Calculated properties

Q: What does Tersoff (force field) give for 4H-silicon carbide (P63mc starting geometry (form 1))?
A: The volume is 9.8 Å³/atom.
Measurements on SiC (24-layer polytype, R3m) find a volume of 10.37 Å³/atom (diffraction).

Q: What does GGA-PBE give for Co3NiSi8 (R-3m) (+3% biaxial strain in the (0001) plane)?
A: The volume is 13.4 Å³/atom.

Task: estimate the PBE+D3(BJ) result for cadmium tin zinc oxide (CdSnZn2O4) (Imm2).
Answer: volume 15.8 Å³/atom

Task: estimate the LDA result for cobalt iron silicide (Co2FeSi) (Fm-3m).
Answer: volume 10.4 Å³/atom

Q: What does GFN1-xTB (tight binding) give for ordered In0.5Ga0.5N (Cm) (ε_[001] = +3%, uniaxial)?
A: The volume is 15.1 Å³/atom.

Task: estimate the SevenNet-l3i5+D3(BJ) (machine-learned potential) result for hafnium tin oxide (Hf3SnO8) (I-42m).
Answer: volume 11.3 Å³/atom

Task: estimate the PET-OMAD-S (machine-learned potential) result for titanium monoselenide (TiSe) (P6_3/mmc).
Answer: volume 16.5 Å³/atom
Measurements on it find a volume of 17.06 Å³/atom (diffraction).

Task: estimate the MACE-MPA-0 (machine-learned potential) result for LiNbO3-type manganese titanate (at 4 GPa).
Answer: volume 11.1 Å³/atom
In experiments on MnTiO3 (R-3) at ambient pressure, the volume is 10.89 Å³/atom (diffraction).

Task: estimate the PET-MAD-S 1.6 (machine-learned potential) result for Tl3GeF7 (P4/mbm) ((001) in-plane biaxial strain of -0.8%).
Answer: volume 16.9 Å³/atom

Q: What does GGA-PBE give for Ba2ZrSnO6 (P4/mmm)?
A: The volume is 14.9 Å³/atom.

Task: estimate the PET-OMat-S (machine-learned potential) result for TiTaNb2Rh4 intermetallic (Amm2).
Answer: volume 15.8 Å³/atom

Q: What does PBE+D3(BJ) give for 1T-NbSe2 (P-3m1)?
A: The volume is 20.7 Å³/atom.
In experiments on NbSe2 (P-6m2), the volume is 21.56 Å³/atom (diffraction).

Q: What does r2SCAN+rVV10 give for tin lead oxide (SnPbO2) (P4mm) ((001) in-plane biaxial strain of -1.5%)?
A: The volume is 18.1 Å³/atom.

Task: estimate the SevenNet-l3i5 (machine-learned potential) result for HfTi3N4 (P4/mmm).
Answer: volume 10.2 Å³/atom

Task: estimate the GGA-PBEsol result for PbHfO3 (I4/m).
Answer: volume 16.6 Å³/atom
In the lab, PbHfO3 (Pbam) shows a volume of 13.97 Å³/atom (diffraction).

Task: estimate the MACE-MPA-0 (machine-learned potential) result for GeSb2Se4 (I-4m2).
Answer: volume 26.5 Å³/atom